DFT results

Crystal  Space group  Case  Theory  Remark  V/N [Å^3/atom]  experiment
La6InAgZn4  I4/mmm  -2.4% uniaxial strain along [001]  PET-OMat-S (machine-learned potential)  -  27.5  -
Cu2Au  Immm, no. 71  -  rSCAN  -  13.6  -
InAl2PAs2  Immm  -  vdW-DF3-opt2  -  19.3  -
Y2C  P-3m1, no. 164  -  GGA-PBEsol  -  22.5  Y2C (R-3m): volume 22.71 Å³/atom (diffraction)
TaNb5As2P4  P1, no. 1  -  GGA-PBEsol  -  16.1  -
AgHg2AlS4  I-42m  -  PET-OMat-S+D3(BJ) (machine-learned potential)  -  23.3  -
AuCu  Pmmn, no. 59  -  AM05  doubtful: it relaxed to a cell whose proportions differ from the given one's by over 8%  14.3  AuCu (P4/mmm): volume 14.39 Å³/atom (diffraction)
Si5C  Imm2, no. 44  at p = 1.5 GPa  Tersoff (force field)  doubtful: it relaxed to a cell whose proportions differ from the given one's by over 8%  15.8  -